## Ni$_{8}$MgMn$_{3}$Sn$_{4}$ (Pm$\bar{3}$m)
PBE results
ρ: 8.352 g cm⁻³
mean nearest-neighbor separation: 2.610 Å
unit-cell edge length a: 6.086 Å
average nearest-neighbor distance around Mn (CN = 8): 2.619 Å
average nearest-neighbor distance around Mg (CN = 8): 2.686 Å

## Al$_{6}$As$_{5}$Sb (P3m1), neutral native As interstitial, 36-atom cell
PBE results
largest displacement magnitude among host-lattice atoms: 0.972 Å

## HgIn (R-3m), Sn substituting for In, under +2.4% of biaxial strain in the (0001) plane, 1 in 16
optB86b-vdW results
near-Fermi-level density of states (DOS, window half-width ≈ 0.4 eV): 0.427 states/eV per atom

## Ga2TeSe (P-6m2), Sb substituting for Te, 1 in 8
PBE+D3(BJ) results
unit-cell edge length a: 3.934 Å
length of lattice vector c: 16.26 Å
average nearest-neighbor distance at the 3-coordinate dopant site: 2.619 Å
relative change in volume per atom: -1.078 %

## 1T-stannic selenide (P$\bar{3}$m1)
LDA results
V/N: 24.7 Å³ per atom
measured: volume = 25.64 Å³/atom (diffraction)

## ordered SnS$_{1.5}$Te$_{0.5}$ (Pm)
PBE+D3(BJ) results
E$_{form}$: -0.39 eV/atom

## scheelite-type AgO$_{4}$I, (0 0 1) facet, 8.8 Å film
PBEsol results
mean nearest-neighbor separation: 1.899 Å
geometric slab thickness excluding atomic radii: 7.926 Å
shortest interatomic distance d$_{min}$: 1.791 Å

## SnGeSi$_{4}$ (Imm2), (0 1 0) facet, 12.0 Å film, hydrogen-capped
LDA results
EA: 3.65 eV

## ordered Ga$_{0.5}$Al$_{0.5}$As (Pmn2$_{1}$), (1 0 0) facet, 4.0 Å film
SCAN results
EA: 3.66 eV

## Li$_{9}$Bi$_{2}$Sb (Immm), (0 0 1) facet, 14.0 Å film
optB88-vdW results
EA: 3.29 eV

## Sn2GeSi (R3m), (11-20) surface, 8.6 Å film, hydrogen-capped
HSE06 results
IP: 4.92 eV

## t-zirconium(IV) oxide, (1 0 0) facet, 3.6 Å film
r2SCAN+rVV10 results
IP: 6.44 eV

## ordered Sn$_{0.5}$Ge$_{0.5}$S$_{0.5}$Se$_{0.5}$ (R3m), P at the Se position, 14.3% P
PBEsol results
unit-cell edge length a: 3.967 Å
length of lattice vector c: 19.57 Å
average nearest-neighbor distance at the 6-coordinate dopant site: 2.709 Å
relative change in volume per atom: -2.419 %

## Mg2CdZn3O6 (P3m1), B substituting for Zn (site 1 of 3), 1 in 9
PBEsol results
calculated electronic gap between occupied and empty levels: 0.000 eV

## anatase iridium(IV) oxide (I4$_{1}$/amd), (0 0 1) facet, 7.2 Å film
PBEsol results
workfunction: 5.02 eV

## BaPbRuSnO$_{6}$ (I$\bar{4}$)
MACE-MPA-0 (machine-learned potential) results
remark: doubtful: the cell and its end members may not have kept one structure
mixing energy relative to Pb$_{2}$RuSnO$_{6}$ and Ba$_{2}$RuSnO$_{6}$ in the I4/m structure: 6.441 meV per atom